Simulation summary

As measured, unstrained TiN (Fm-3m) has a volume of 9.49 Å³/atom (diffraction). Within LDA, rock-salt TiN (under biaxial strain of -3% in the (001) plane) is found to have an atomic volume of 8.7 Å3/atom.

Within PBE+D3(BJ), monoclinic HfCl4 (hafnium chloride) in P2/c (remark: without LO-TO splitting) is found to have a highest optical phonon frequency at Γ of 385 1/cm.

In the lab, unstrained InP (F-43m) shows a volume of 25.27 Å³/atom (diffraction). Within LDA, ZB InP (under biaxial strain of -1% in the (001) plane) is found to have an atomic volume of 24.9 Å3/atom.

orthorhombic Ge1 O4 Si1 in Cmmm was studied in MS2, where its calculated minimum vertical band gap equals 3.099 eV.

Within LAK, WReSe2Te2 in P-6m2 is found to have an average DOS within approximately ±0.2 eV of the Fermi level of 0.482 states/eV per atom.

rhombohedral Co4 Ge3 Si1 in R3 (under biaxial strain of +3% in the (0001) plane) was studied in GGA-PBE, where its E_strain equals 21.02 meV per atom and its average of the two in-plane principal stresses (tension taken as positive) equals 8.784 GPa.

Within GGA-PBE, CdZnSe2 in P-4m2 (on the lattice of CdZnS2) (remark: doubtful) is found to have a mean clamped-ion dielectric constant of 7.314 and a long-wavelength index of refraction (isotropic average) of 2.704.

Within MACE-MPA-0 (machine-learned potential), ErSi2 in P6/mmm (+1% uniaxial strain along [0001]) is found to have an E_strain of 0.719 meV per atom and a uniaxial stress (tension positive) of 1.224 GPa.

Within Stillinger-Weber (force field), tetragonal CdZnS2 (cadmium zinc sulfide) in I-42d is found to have a bulk elastic modulus of 72 GPa.

YLaAl2O6 in P21/c was studied in SevenNet-l3i5 (machine-learned potential), where its bulk elastic modulus equals 104 GPa.

Within HSE06@PBE, monoclinic Hf1 N8 Si5 in Pm is found to have a calculated bandgap of 4.44 eV.

hexagonal Ti-Ga compound Ti2Ga in P63/mmc (uniaxially strained by +2% along [11-20], zero transverse strain) was studied in GGA-PBE, where its nearest-neighbor distance averaged over all atoms equals 2.666 angstrom, its minimum first-shell distance around Ti equals 2.631 angstrom and its distance from Ti to its farthest first-shell neighbor equals 2.990 angstrom.

Within GGA-PBEsol, trigonal NaLi5P2 (sodium lithium phosphide) in P3m1 is found to have a C33 of 63.81 GPa, a C44 of 21.69 GPa, a Poisson's ratio (Voigt–Reuss–Hill average) of 0.202, a vL (polycrystal) of 6.873 km/s, a S-wave velocity of the polycrystalline material of 4.199 km/s and a ΘD (elastic) of 546.9 K.

rhombohedral Br3 Cd2 Cs2 F3 in R-3m was studied in GGA-PBEsol, where its E_form equals -1.82 eV atom⁻¹.

Within PET-OMAD-S (machine-learned potential), tetragonal YAlGa2N4 (yttrium aluminum gallium nitride) in I-4 (-0.8% uniaxial strain parallel to [001]) is found to have an atomic volume of 12.5 Å3/atom.

orthorhombic KLuHf2O6 (potassium lutetium hafnium oxide) in Amm2 (under an applied pressure of 15 GPa) was studied in rSCAN, where its me* equals 0.90 mₑ.

cubic Ca1 Fe1 O6 Sr1 Zr1 in F-43m was studied in GGA-PBE, where its E_form equals -2.59 eV atom⁻¹.

Within GGA-PBE, trigonal Al1 Ga2 P2 Sb1 in P3m1 is found to have an E_form of -0.31 eV atom⁻¹.

In the lab, GaN (F-43m) shows a density of 6.095 g/cm³ (zincblende) and a = 4.54 Å (zincblende, transmission electron microscopy). beta-GaN was studied in PBE+D3(BJ), where its ρ_calc equals 6.029 g cm⁻³, its nearest-neighbor distance averaged over all atoms equals 1.957 angstrom, its lattice parameter a equals 4.518 angstrom and its smallest separation between any gallium atom and another atom equals 1.957 angstrom.

rhombohedral MgZnO2 (magnesium zinc oxide) in R-3m (under biaxial strain of +1.5% in the (0001) plane) was studied in GGA-PBE (remark: without LO-TO splitting), where its highest optical phonon frequency at Γ equals 507 1/cm.

orthorhombic Sc3Ta3Al2N2 (scandium tantalum aluminum nitride) in Amm2 (+3% uniaxial strain parallel to [100]) was studied in GGA-PBEsol, where its distance from N to its farthest first-shell neighbor equals 2.283 angstrom and its average strain perpendicular to the loading direction equals -0.823 %.

Experimentally, NaInW2O8 (P2/c) has a volume of 12.27 Å³/atom (diffraction). monoclinic NaInW2O8 (sodium indium tungsten oxide) in P2 was studied in PET-OMAD-S+D3(BJ) (machine-learned potential), where its atomic volume equals 11.9 Å3/atom.

tetragonal TiWO5 (titanium tungsten oxide) in I4mm (under an applied pressure of 4 GPa) was studied in r²SCAN, where its lattice parameter a equals 5.126 angstrom, its unit-cell parameter c equals 9.023 angstrom, its ρ_calc equals 4.367 g cm⁻³, its nearest-neighbor distance averaged over all atoms equals 1.836 angstrom, its minimum first-shell distance around Ti equals 1.844 angstrom and its distance from Ti to its farthest first-shell neighbor equals 1.874 angstrom.

In experiments on GaTe (P63/mmc), the smallest direct gap is 1.45 eV (film, optical transmission). hexagonal GaTe (gallium telluride) in P63mc was studied in MS2, where its calculated minimum vertical band gap equals 0.818 eV.

trigonal PbGe (lead germanide) in P-3m1 was studied in r²SCAN, where its calculated bandgap equals 0.00 eV.

orthorhombic GaSb (gallium antimonide) in Immm was studied in PW91, where its average DOS within approximately ±0.2 eV of the Fermi level equals 0.388 states/eV per atom and its mean Fermi speed equals 12.13 10⁵ m/s.

As measured, BaTiO3 (Pm-3m) has a band gap of 3.41 eV (thermal gap from high-temperature equilibrium conductivity (above 600 C), conductivity minimum vs PO2). cubic BaTiO3 in Pm-3m was studied in revPBE, where its calculated minimum vertical band gap equals 1.923 eV.

Within PBE+D3(BJ), orthorhombic Li2AuP (lithium gold phosphide) in Cmcm is found to have an atomic volume of 15.6 Å3/atom.

Within LDA, rhombohedral SnSi7 (tin silicide) in R3 is found to have a softest optical mode frequency at q = 0 (negative if unstable) of 99.95 1/cm.

rhombohedral Na2TaNbS6 (sodium tantalum niobium sulfide) in R3 was studied in rSCAN, where its directional harmonic mean hole mass ⟨1/mh*⟩⁻¹ equals 0.961 mₑ.

Within LDA, trigonal S3 Se1 W2 in P3m1 (remark: doubtful) is found to have an average DOS within approximately ±0.2 eV of the Fermi level of 0.337 states/eV per atom.

Na4MoWO8 in F-43m (+2.4% uniaxial strain along [110]) was studied in GGA-PBEsol, where its atomic volume equals 13.6 Å3/atom.